Simulation summary

## TiCa2O4 (No. 14)
r2SCAN results
volume: 12.4 Å³/atom

## HfCdF6 (No. 225)
HSE06 results
volume: 19.0 Å³/atom

## Cd3Li2 (No. 127)
r2SCAN results
volume: 19.2 Å³/atom

## AlOs4Re2B5 (No. 187)
r2SCAN results
volume: 11.1 Å³/atom

## AlGaBr4 (No. 121)
r²SCAN+D4 results
volume: 32.7 Å³/atom

## Sm2O2CN2 (No. 164)
r2SCAN results
volume: 15.0 Å³/atom

## InBF4 (R3m)
r2SCAN results
volume: 16.8 Å³/atom
lab value: InBF4 (Pnma): volume = 16.09 Å³/atom (diffraction)

## Cu2PdLi (No. 123)
r2SCAN results
volume: 12.4 Å³/atom

## WO3 (No. 6)
r²SCAN+U results
volume: 13.9 Å³/atom
lab value: WO3 (P21/c): volume = 13.22 Å³/atom (diffraction)

## Ca7TlIn2N2 (Cmmm)
r²SCAN+rVV10 results
volume: 24.2 Å³/atom

## AgYSe2 (No. 113)
r²SCAN+rVV10 results
volume: 24.2 Å³/atom

## KNH2 (No. 11)
HSE06+D3 results
volume: 12.4 Å³/atom
lab value: volume = 13.86 Å³/atom (diffraction)

## Bi2TaO8As (No. 82)
r2SCAN results
volume: 13.1 Å³/atom

## Rb2(NO2)Cl (Pmn21)
HSE06+D3 results
volume: 25.4 Å³/atom

## Bi2BaKO6 (No. 225)
r2SCAN results
volume: 15.6 Å³/atom

## Sr3BC2H (P4/mmm)
HSE06 results
volume: 18.5 Å³/atom